Simulation summary

| formula | space group | system | method | result | observed |
|---|---|---|---|---|---|
| CaCuO2 | P4/mmm, tetragonal | - | DFT-LDA | lattice constant a 3.786 Å; lattice constant c 3.097 Å; density 5.074 g/cm³; mean distance to the nearest neighbour 2.031 Å | a = 3.853, c = 3.177 Å (powder) |
| Mn2FeNi9 | P4/mmm, tetragonal | - | DFT (PBE) | lattice constant a 3.561 Å; lattice constant c 10.68 Å; density 8.507 g/cm³; mean distance to the nearest neighbour 2.506 Å | - |
| WReO6 | P4/mmm, tetragonal | - | DFT (PBE) | lattice constant a 3.814 Å; lattice constant c 7.631 Å; density 6.973 g/cm³; mean distance to the nearest neighbour 1.899 Å; shortest distance from W to its first shell of neighbours 1.907 Å; longest distance from W to its first shell of neighbours 1.928 Å | - |
| chalcopyrite CuInTe2 | - | +2.25% (110) biaxial strain | DFT (PBE) | lattice constant a 6.318 Å; lattice constant c 12.92 Å; density 5.587 g/cm³; mean distance to the nearest neighbour 2.690 Å; shortest distance from Te to its first shell of neighbours 2.628 Å; longest distance from Te to its first shell of neighbours 2.901 Å | unstrained CuInTe2 (chalcopyrite, I-42d): a = 6.17 Å (300 K), density = 6.1 g/cm³ |